{"formula": "Fe4MnCoO8", "sg": "F-43m", "case": "transition: Curie", "xc": "r2SCAN+U fit to orders, Monte Carlo", "Curie temperature by the fit to orders [K]": 435}
{"formula": "BaP2N4", "sg": "P-31m", "xc": "r²SCAN", "bulk modulus [GPa]": 122}
{"formula": "BiLu2O2", "sg": "P-3m1", "xc": "HSE", "energy of formation [eV per atom]": -2.64}
{"formula": "As2S", "sg": "P2_1/m", "xc": "r2SCAN+rVV10", "net moment [μB per atom]": 0.00}
{"formula": "La3B2N4", "sg": "Immm", "xc": "GGA-PBE", "shear modulus [GPa]": 73.8, "Young's modulus [GPa]": 187}
{"formula": "AuCoTe4", "sg": "P2/m", "xc": "r²SCAN", "remark": "the magnetic order is undecided", "net moment [μB per atom]": 0.01}
{"formula": "La2PtSi3", "sg": "Fmmm", "xc": "the RPA on formation and cohesion (on PBEsol's orbitals)", "formation energy by the RPA [eV per atom]": -1.01}
{"formula": "Be2I3Br", "sg": "P222_1", "xc": "r2SCAN+rVV10", "net moment [μB per atom]": 0.00}
{"formula": "Hf2N2S", "sg": "P-3m1", "xc": "DD-RSH-CAM with spin-orbit coupling", "calculated excess of the least direct gap over the band gap by DD-RSH-CAM [eV]": 1.23}
{"formula": "CoFeO3", "sg": "C2/m", "xc": "r2SCAN+U", "largest atomic moment [μB]": 3.86, "magnetisation [T]": 0.22, "lead of parallel spins over the best other order [meV per magnetic atom]": -278}
{"formula": "Na3AuF4", "sg": "P-3m1", "xc": "HSE", "calculated least direct gap [eV]": 4.33, "density [g/cm³]": 5.05, "energy above competing phases [meV/atom]": 25}
{"formula": "Mg7Fe4O8(OH)10", "sg": "P3m1", "xc": "r2SCAN+rVV10", "energy of formation [eV per atom]": -1.94}
{"formula": "Al3RuTb2", "sg": "R-3m", "xc": "GGA-PBE", "volume [Å³ per atom]": 19.4}
{"formula": "Ga3InTe6", "sg": "Cm", "xc": "r²SCAN", "density [g/cm³]": 4.72, "energy above competing phases [meV/atom]": 17, "cohesive energy [eV/atom]": 2.85}
{"formula": "CsCrTiCl6", "sg": "Imma", "xc": "GGA-PBE", "volume [Å³ per atom]": 29.3}
{"formula": "IrMnF6", "sg": "P-1", "xc": "r2SCAN+U", "calculated least direct gap [eV]": 0.40}
{"formula": "ZnF2", "sg": "Pa-3", "xc": "r²SCAN", "density [g/cm³]": 5.44, "energy above competing phases [meV/atom]": 33, "cohesive energy [eV/atom]": 3.63, "lab value": "ZnF2 (P42/mnm): density = 5 g/cm³ (298 K), cohesive energy = 244.8 kcal/mol"}
{"formula": "VO", "sg": "C2/m", "xc": "r2SCAN+U", "largest atomic moment [μB]": 2.14, "magnetisation [T]": 0.00, "lead of parallel spins over the best other order [meV per magnetic atom]": -480}
{"formula": "CuYK2Sb2", "sg": "P-4m2", "xc": "HSE", "calculated least direct gap [eV]": 1.69}
{"formula": "AlCoLa2O6", "sg": "Fm-3m", "xc": "r2SCAN+U", "volume [Å³ per atom]": 10.9}
{"formula": "CuSrF5", "sg": "C2/c", "xc": "r²SCAN", "density [g/cm³]": 3.83, "energy above competing phases [meV/atom]": 12, "cohesive energy [eV/atom]": 4.20}
{"formula": "orthorhombic MoB", "xc": "r²SCAN", "volume [Å³ per atom]": 10.3, "lab value": "MoB (I41/amd): volume = 10.23 Å³/atom (diffraction)"}
{"formula": "TaSCl", "sg": "P31m", "xc": "r2SCAN+rVV10", "calculated least direct gap [eV]": 1.14}
{"formula": "In7Ni14Co", "sg": "Amm2", "xc": "GGA-PBEsol", "volume [Å³ per atom]": 13.6}